At the GGA-PBE level, Fe2Co3Pt3 in P-4m2 (+2.4% uniaxial strain along [001], other dimensions held) shows a net magnetic moment of 1.52 μB/atom.
As measured, HgSe (F-43m) has a shear modulus of 14.8 GPa (isotropic average of measured elastic constants). As measured, HgSe (zinc blende, F-43m) has a hole mass of 0.78 m_e. At the GGA-PBEsol level, cinnabar-type HgSe shows a hole mass (harmonic mean over directions) of 6.496 m_e, a shear modulus (Hill average) of 15.07 GPa, a Young's modulus (Hill average) of 39.10 GPa, an elastic constant C11 of 48.67 GPa and an elastic constant C12 of 16.79 GPa.
Measurements on CTi (Fm-3m) find a volume of 10.13 Å³/atom (diffraction). At the r²SCAN level, CTi in P63mc shows a volume of 11.1 Å³/atom.
According to GGA-PBEsol, BiKMg in P4/nmm has a volume of 33.0 Å³/atom.
According to r²SCAN, O3RuTi in R-3 has a mean electron effective mass of 1.08 m_e.
At the GGA-PBE level, Mn3Co2Ni in P-3m1 shows a formation energy of -0.02 eV/atom.
When FePS3 (C2/m) is measured, the ordered moment is 4.52 μB (monoclinic layered, single crystal, for Fe, 2 K, single-crystal neutron diffraction). According to LDA, FePS3 in C2/m has a largest spin moment on one atom of 3.495 μB.
Experiment gives AsGa (P63mc) a highest zone-centre phonon of 267 cm⁻¹ (nanostructure, Raman scattering at room temperature). At the GGA-PBEsol level, wurtzite AsGa in P63mc (on the lattice of AlAs) (remark: without LO-TO splitting) shows a highest zone-center phonon frequency of 262 cm-1.
At the r²SCAN level, BaNb2O6Sn in P4/mmm (at 10 GPa) shows a volume of 12.9 Å³/atom.
As measured, MnFeCoNi (Fm-3m) has a shear modulus of 77 GPa (polycrystal). At the MEAM (force field) level, MnFeCoNi in Pmm2 shows a shear modulus (Hill average) of 68.90 GPa and a Young's modulus (Hill average) of 184.1 GPa.
According to MACE-MPA-0+D3(BJ) (machine-learned potential), Al2HfO6Pb in P4/mmm has a bulk modulus of 178 GPa.
According to LDA, GaMn2NNi in P4/mmm (+1.8% shear strain between [001] and [100]) has a net magnetic moment of 0.58 μB/atom.